Calculated properties

Task: estimate the DFT-PBEsol result for Sc₂Mn₂CoNi₃ (space group Fmmm, orthorhombic) (remark: doubtful: it relaxed to a cell whose proportions differ from the given one's by over 8%).
Answer: formation energy -0.2 eV per atom

Q: What does DFT-r2SCAN give for AlLa (space group Pm3̄m, cubic) (same cell size and shape as MgLa)?
A: The electron-phonon coupling constant λ is 0.235 and the electrons' mean free path at 300 K is 12.23 nm.

Task: estimate the DFT-PBEsol result for barium orthostannate (space group Pbam, orthorhombic).
Answer: volume 17 Å³ per atom
Experimentally, Ba2SnO4 (I4/mmm) has a volume of 16.17 Å³/atom (diffraction).

Task: estimate the PET-OMat-S (machine-learned potential) result for CoPdSi₂ (space group Pmc2₁, orthorhombic).
Answer: volume 13 Å³ per atom

Task: estimate the MACE-MPA-0 (machine-learned potential) result for Bi2SiO5 (space group Cmc21) (-1.5% biaxial strain in the (100) plane).
Answer: volume 14 Å³ per atom

Q: What does DFT-r2SCAN give for zinc-blende CdS (space group F-43m) (+2.4% uniaxial strain along [111], other dimensions held) (remark: without LO-TO splitting)?
A: The highest zone-center phonon frequency is 218 cm⁻¹.
In the lab, CdS (F-43m) shows a highest zone-centre phonon of 246 cm⁻¹ (film, 4.1 nm, 100 K, in situ resonant Raman).

Task: estimate the PBEsol on HSE06 bands + spin-orbit coupling result for tetragonal PTO (biaxial ε∥ = +1.5%, (110) plane).
Answer: hole mobility at 300 K (mean over directions) 54.94 cm²/(V s), hole mobility at 300 K (in the strained plane, on average) 47.84 cm²/(V s) and hole mobility at 300 K (normal to the strained plane) 69.13 cm²/(V s)

Task: estimate the MACE-MPA-0 (machine-learned potential) result for Nb2Pd3 (space group Immm) (+3% uniaxial strain along [010]).
Answer: lowest optical phonon at the zone centre (negative if imaginary) 56.32 cm⁻¹

Task: estimate the DFT-HSE06 result for Ti3C2N (space group I4/mmm).
Answer: elastic constant C33 594.9 GPa, elastic constant C44 230.8 GPa, Poisson's ratio (Hill average) 0.187, longitudinal speed of sound in a polycrystal 10.76 km/s, transverse speed of sound in a polycrystal 6.679 km/s and elastic Debye temperature 1027 K

Task: estimate the PBEsol+SOC result for Ni₃Cu (space group R3̄m, rhombohedral).
Answer: density of states within about 0.4 eV of the Fermi level 1.317 states/eV per atom, largest spin moment on one atom 0.620 μB and largest orbital moment on one atom, in size 0.052 μB

Q: What does DFT-PBEsol give for InGa₇Sb₈ (space group R3m, rhombohedral)?
A: The volume is 29 Å³ per atom.

Q: What does r2SCAN-L give for Ta3Zr3CN2 (space group P3m1)?
A: The volume is 15 Å³ per atom.